First-principles data

crystal & space group & system & functional & remark & result & observed \\
\hline
Ga$_{2}$AlAs$_{3}$ & Imm2 & neutral Ga vacancy, vs. pure elements, 30 atoms/cell & r2SCAN & doubtful: it includes the strain energy of another functional's geometry & defect formation energy 4.21 eV & - \\
TiMoSSe$_{3}$ & P3m1 & Sb substitutional on Se (site 1 of 3), substituted fraction x = 1/12 & LDA & doubtful: it includes the strain energy of another functional's geometry & substitution energy 1.55 eV & - \\
TaC(110) surface & F$\bar{4}$3m & slab thickness = 5.1 Å & PBEsol & - & surface energy 2.38 J/m² & TaC (phase not stated): mean surface energy 1.29 J/m² (1373 K) \\
ordered Ga$_{0.625}$Al$_{0.375}$Se & P3m1 & - & PBE+D3(BJ) & - & calculated widest gap near the Fermi level 1.015 eV; calculated gap between filled and empty levels 1.015 eV & - \\
CaBe2Ge2-type LaNi$_{2}$As$_{2}$(100) surface & - & slab thickness = 6.3 Å & PBEsol & - & work function 3.94 eV & - \\
AlNbN$_{2}$(11$\bar{2}$0) surface & R$\bar{3}$m & slab thickness = 8.6 Å & LDA & - & mean distance to the nearest neighbour 1.989 Å; distance between the film's outermost nuclei 7.175 Å; shortest distance between two atoms 1.895 Å & - \\
Ge$_{2}$N$_{2}$O & Cmc2$_{1}$ & - & PBEsol & - & volume 14.0 Å³ per atom & volume 13.68 Å³/atom (diffraction) \\
ordered Al$_{0.75}$In$_{0.25}$Sb & P$\bar{4}$3m & - & PBE+D3 & - & calculated band gap 0.90 eV & - \\
L12 Ni$_{3}$Pd(111) surface & - & slab thickness = 8.4 Å & WC & - & work function 5.05 eV & - \\
HfPtS$_{4}$ & C2/m & neutral Hf vacancy, vs. pure elements, 36 atoms/cell & PBE+D3(BJ) & - & defect formation energy 6.85 eV & - \\
alpha-BiFeO$_{3}$ & - & Mn substitutional on Fe, substituted fraction x = 1/6 & PBE & doubtful & substitution energy -0.77 eV & - \\
hcp Al & P63/mmc & (10-10) surface, 9.8 Å film & PBEsol & - & work function 4.17 eV & Al (Fm-3m): work function 4.1 eV (metal in Al-SiO2-Si contact) \\